Experiment gives PtBi (P63/mmc) a volume of 22.13 Å³/atom (diffraction). PBEsol predicts that NiAs-type platinum monobismuthide has a mean atomic volume of 22.6 Å³/atom. PET-OMat-S (machine-learned potential) gives ZrTi2N3 [C2/m] (C2/m order) a mean atomic volume of 10.5 Å³/atom. PET-OMAD-S+D3(BJ) (machine-learned potential) predicts that LiCuS2 [Pnnm] (-4.5% biaxial strain in the (010) plane) has a mean atomic volume of 13.8 Å³/atom. EAM (force field) gives FeCoNi [Amm2] ((001)-plane biaxial strain: +3%) (remark: doubtful) a mean atomic volume of 11.3 Å³/atom. Measurements on PbBiO2Cl (Cmcm) find a volume of 19.49 Å³/atom (diffraction). BLYP gives PbBiO2Cl [Cmcm] a mean atomic volume of 21.9 Å³/atom. MACE-MPA-0 (machine-learned potential) gives SrZrPd4Si4 [P4mm] a mean atomic volume of 17.5 Å³/atom. Measurements on Si (Fd-3m) find a volume of 20.02 Å³/atom (diffraction). PBEsol predicts that diamond cubic Si [Fd-3m] has a mean atomic volume of 20.0 Å³/atom. MACE-MPA-0 (machine-learned potential) predicts that Co2Au3 [R-3m] has a mean atomic volume of 15.5 Å³/atom. Experimentally, unstrained AlCu (C2/m) has a volume of 14.03 Å³/atom (diffraction). EAM (force field) gives AlCu [P-1] (uniaxial strain ∥ [001]: -1%) a mean atomic volume of 13.4 Å³/atom. r²SCAN predicts that Nb2NiCo3 [P6_3/mmc] has a mean atomic volume of 12.4 Å³/atom. MACE-MPA-0 (machine-learned potential) predicts that In2Al3NAs4 [Cm] has a mean atomic volume of 22.6 Å³/atom. Experiment gives MoN (P63mc) a volume of 10.01 Å³/atom (diffraction). LDA gives NiAs-type molybdenum mononitride a mean atomic volume of 9.7 Å³/atom. PBEsol gives GeC3O8 [C2] ((001)-plane biaxial strain: +1.5%) a mean atomic volume of 9.0 Å³/atom. PBEsol predicts that RuMoNi6 [P-6m2] (at 2.5 GPa) has a mean atomic volume of 11.2 Å³/atom. MACE-MPA-0 (machine-learned potential) predicts that Fe2CoPd [Pmmm] ((010)-plane biaxial strain: -1.5%) has a mean atomic volume of 12.8 Å³/atom. WC gives GaScO3 [R-3c] a mean atomic volume of 11.5 Å³/atom. PET-OMAD-S (machine-learned potential) gives SiGe [P3m1] (-0.5% uniaxial strain along [1-100]) a mean atomic volume of 21.2 Å³/atom. PW91 predicts that HZO (HfZrO4) [I4_1/a] has a mean atomic volume of 11.4 Å³/atom. MACE-MPA-0 (machine-learned potential) predicts that Ir2Si [P6_3/mmc] has a mean atomic volume of 13.8 Å³/atom. Experiment gives unstrained P2Se5 (P21/c) a volume of 26.97 Å³/atom (295 K, diffraction). PET-OMAD-S (machine-learned potential) predicts that phosphorus pentaselenide (P2Se5) [Fdd2] ((100)-plane biaxial strain: -1.2%) has a mean atomic volume of 27.4 Å³/atom. r2SCAN+rVV10 predicts that ScInSe2Te [R3m] has a mean atomic volume of 26.7 Å³/atom. PBE gives KLaHf2O6 [Pmm2] a mean atomic volume of 14.3 Å³/atom. r2SCAN+rVV10 predicts that KRe2S6 [Fd-3m] has a mean atomic volume of 25.2 Å³/atom. WC predicts that In2GaP2As [P3m1] has a mean atomic volume of 25.0 Å³/atom. r²SCAN predicts that Ca2HfZrO6 [P4/mmm] has a mean atomic volume of 13.8 Å³/atom. PET-OMat-S (machine-learned potential) predicts that GaY3N4 [P-43m] has a mean atomic volume of 16.6 Å³/atom. LDA predicts that Ni2STe [R3m] ((0001)-plane biaxial strain: -2.4%) has a mean atomic volume of 16.0 Å³/atom. PBE gives Pb2ZrSnO6 [Pmm2] a mean atomic volume of 14.6 Å³/atom. PET-OMAD-S (machine-learned potential) predicts that MgHg3S2Te2 [P3m1] has a mean atomic volume of 29.0 Å³/atom. PBEsol predicts that SrZrNi4P4 [C2/m] (at 6 GPa) has a mean atomic volume of 13.2 Å³/atom. PBE predicts that CrMnSb2 [P-3m1] has a mean atomic volume of 20.1 Å³/atom. PBE predicts that VTaC2 [R-3m] (uniaxial strain ∥ [0001]: +2.25%) has a mean atomic volume of 10.3 Å³/atom.